crystal	space group	system	expt.	method	remark	result
CuRuRhNi	F-43m	on the lattice of CuRuCoNi	-	DFT-PBE	-	electronic density of states near the Fermi level (within about 0.2 eV) 0.957 states/eV per atom; mean magnitude of the group velocity on the Fermi surface 1.982 10⁵ m/s; maximum spin magnetic moment on a single atom 0.000 μB
HgMgSeTe	Pmm2	-	-	SCAN	-	calculated energy gap 0.67 eV
Ge6STe5	P1	-	-	MS2	doubtful: it includes the strain energy of another functional's geometry	ΔH_f -0.09 eV/atom
ClCu4I3	Cm	-	-	GFN1-xTB (tight binding)	-	m_h* (harmonic average over directions) 1.166 m₀
Ni4PtRuSi6	I-42m	-	-	DFT-PBEsol	-	V/N 13.4 A^3/atom
2H-CuAlO2	P63/mmc	-	-	GW (G₀W₀@PBEsol)	-	calculated energy gap 3.17 eV
AlAs2Ga	P3m1	-1.6% biaxial strain in the (0001) plane	-	GFN1-xTB (tight binding)	without LO-TO splitting	highest Γ-point phonon frequency 340 cm^-1
Se3TeW2	Pmm2	-	-	optB88-vdW	-	calculated E_g^dir 0.886 eV
MgO3Ti	R3c	on the lattice of MgSiO3	-	DFT-r2SCAN	-	average nearest-neighbor distance ⟨d_NN⟩ 1.812 angstrom; mean bond length between the Ti site and its 6 nearest neighbours 1.890 angstrom
ZnSiBi2	P4/mmm	-	-	vdW-DF	doubtful	mean magnitude of the group velocity on the Fermi surface 8.367 10⁵ m/s
MoRu2	Fd-3m	-	-	rSCAN	-	electronic density of states near the Fermi level (within about 0.2 eV) 1.357 states/eV per atom
wurtzite AsGa	P63mc	-	AsGa (F-43m): volume 22.59 Å³/atom (diffraction)	DFT-r2SCAN	-	V/N 22.9 A^3/atom
IrAgCu4	Pm	-	-	DFT-PBEsol	-	V/N 12.7 A^3/atom
GaIn4P5	Imm2	-2.4% uniaxial strain along [001]	-	DFT-r2SCAN	-	unit-cell parameter a 4.141 angstrom; b 20.74 angstrom; c 5.676 angstrom; crystal density 4.660 g/cc; average nearest-neighbor distance ⟨d_NN⟩ 2.473 angstrom; d_min(P–first shell) 2.364 angstrom
AlBiGaP	Pmm2	-	-	DFT-PBE	-	Hill shear modulus 29.43 GPa; Young's modulus (Voigt–Reuss–Hill average) 74.37 GPa; aggregate compressional wave velocity V_P 4.168 km/s; isotropic aggregate V_S 2.361 km/s; θ_D^el 262.3 K
AsB6N5	R32	-	-	rVV10	-	bulk elastic modulus 111 GPa